{"formula": "YPtZn₂", "sg": "Cmcm, orthorhombic", "xc": "the RPA on formation and cohesion (on PBEsol's orbitals)", "random-phase-approximation (RPA) formation energy [eV per atom]": -0.75}
{"formula": "LiNbN₂", "sg": "Pmma, orthorhombic", "xc": "the RPA on formation and cohesion (on PBEsol's orbitals)", "random-phase-approximation (RPA) formation energy [eV per atom]": -0.91}
{"formula": "YPb", "sg": "I4₁/amd, tetragonal", "xc": "the RPA on formation and cohesion (on PBEsol's orbitals)", "random-phase-approximation (RPA) formation energy [eV per atom]": -0.64, "cohesive energy E_coh from ACFDT-RPA [eV per atom]": 4.06}
{"formula": "LiCuGe", "sg": "Cmcm", "xc": "the RPA on formation and cohesion (on PBEsol's orbitals)", "random-phase-approximation (RPA) formation energy [eV per atom]": -0.22, "cohesive energy E_coh from ACFDT-RPA [eV per atom]": 3.00}
{"formula": "LiAlTe2", "sg": "I-42d", "xc": "the RPA on formation and cohesion (on PBEsol's orbitals)", "random-phase-approximation (RPA) formation energy [eV per atom]": -0.88, "cohesive energy E_coh from ACFDT-RPA [eV per atom]": 3.12}
{"formula": "nickel monosilicide", "sg": "Pmmn, orthorhombic", "measured": "NiSi (Pnma): formation enthalpy = -85.772 kJ/mol", "xc": "the RPA on formation and cohesion (on PBEsol's orbitals)", "random-phase-approximation (RPA) formation energy [eV per atom]": -0.35}
{"formula": "powellite (calcium molybdenum oxide)", "measured": "formation enthalpy = -369.5 kcal/mol (298 K)", "xc": "the RPA on formation and cohesion (on PBEsol's orbitals)", "random-phase-approximation (RPA) formation energy [eV per atom]": -2.60, "cohesive energy E_coh from ACFDT-RPA [eV per atom]": 5.52}
{"formula": "half-Heusler ZrPtSn", "xc": "the RPA on formation and cohesion (on PBEsol's orbitals)", "remark": "from hcp Zr and white Sn", "random-phase-approximation (RPA) formation energy [eV per atom]": -1.12}
{"formula": "NiAs-type PtSb", "sg": "P6₃/mmc, hexagonal", "measured": "formation enthalpy = -105 kJ/mol (298.15 K, direct synthesis calorimetry)", "xc": "the RPA on formation and cohesion (on PBEsol's orbitals)", "random-phase-approximation (RPA) formation energy [eV per atom]": -0.41}
{"formula": "gamma-manganese tetraphosphide", "xc": "the RPA on formation and cohesion (on PBEsol's orbitals)", "remark": "from α-Mn", "random-phase-approximation (RPA) formation energy [eV per atom]": -0.38}
{"formula": "LaNiGe₂", "sg": "Cmcm, orthorhombic", "xc": "the RPA on formation and cohesion (on PBEsol's orbitals)", "random-phase-approximation (RPA) formation energy [eV per atom]": -0.78}
{"formula": "MgTiN₂", "sg": "R-3m, rhombohedral", "xc": "the RPA on formation and cohesion (on PBE's orbitals)", "random-phase-approximation (RPA) formation energy [eV per atom]": -1.41, "cohesive energy E_coh from ACFDT-RPA [eV per atom]": 5.27}
{"formula": "Li2Ca5B2N6", "sg": "P2/m", "xc": "the RPA on formation and cohesion (on PBEsol's orbitals)", "random-phase-approximation (RPA) formation energy [eV per atom]": -0.99, "cohesive energy E_coh from ACFDT-RPA [eV per atom]": 4.35}
{"formula": "BeAl₂S₄", "sg": "I-4, tetragonal", "xc": "the RPA on formation and cohesion (on PBEsol's orbitals)", "random-phase-approximation (RPA) formation energy [eV per atom]": -1.31, "cohesive energy E_coh from ACFDT-RPA [eV per atom]": 4.21}
{"formula": "Heusler Fe₂VAl", "xc": "the RPA on formation and cohesion (on PBEsol's orbitals)", "random-phase-approximation (RPA) formation energy [eV per atom]": -0.37, "cohesive energy E_coh from ACFDT-RPA [eV per atom]": 4.47}
{"formula": "VCoSi", "sg": "Pnma, orthorhombic", "xc": "the RPA on formation and cohesion (on PBEsol's orbitals)", "remark": "from ferromagnetic hcp Co", "random-phase-approximation (RPA) formation energy [eV per atom]": -0.55}
{"formula": "ZrIn", "sg": "P4/mmm, tetragonal", "xc": "the RPA on formation and cohesion (on PBEsol's orbitals)", "remark": "from hcp Zr and fcc In", "random-phase-approximation (RPA) formation energy [eV per atom]": -0.41}
{"formula": "Zr₂Zn", "sg": "I4/mmm, tetragonal", "xc": "the RPA on formation and cohesion (on PBEsol's orbitals)", "remark": "from hcp Zr", "random-phase-approximation (RPA) formation energy [eV per atom]": -0.19}
{"formula": "LiSrAlF6", "sg": "P-31c", "xc": "the RPA on formation and cohesion (on PBEsol's orbitals)", "random-phase-approximation (RPA) formation energy [eV per atom]": -3.78, "cohesive energy E_coh from ACFDT-RPA [eV per atom]": 4.86}
{"formula": "LaPt₂Si", "sg": "Cmcm, orthorhombic", "xc": "the RPA on formation and cohesion (on PBEsol's orbitals)", "random-phase-approximation (RPA) formation energy [eV per atom]": -1.10}
{"formula": "CrB-type strontium monosilicide", "sg": "Cmcm, orthorhombic", "measured": "formation enthalpy = -103.4 kJ/mol (powder, 298 K, Knudsen effusion mass spectrometry and weight loss)", "xc": "the RPA on formation and cohesion (on PBEsol's orbitals)", "random-phase-approximation (RPA) formation energy [eV per atom]": -0.50, "cohesive energy E_coh from ACFDT-RPA [eV per atom]": 3.42}
{"formula": "BaPtGe₃", "sg": "I4mm, tetragonal", "xc": "the RPA on formation and cohesion (on PBEsol's orbitals)", "random-phase-approximation (RPA) formation energy [eV per atom]": -0.65}
{"formula": "Laves phase CsBi₂", "sg": "Fd-3m, cubic", "xc": "the RPA on formation and cohesion (on PBEsol's orbitals)", "random-phase-approximation (RPA) formation energy [eV per atom]": -0.36, "cohesive energy E_coh from ACFDT-RPA [eV per atom]": 2.25}
{"formula": "Li₂CaPb", "sg": "Fm-3m, cubic", "xc": "the RPA on formation and cohesion (on PBEsol's orbitals)", "random-phase-approximation (RPA) formation energy [eV per atom]": -0.46, "cohesive energy E_coh from ACFDT-RPA [eV per atom]": 2.27}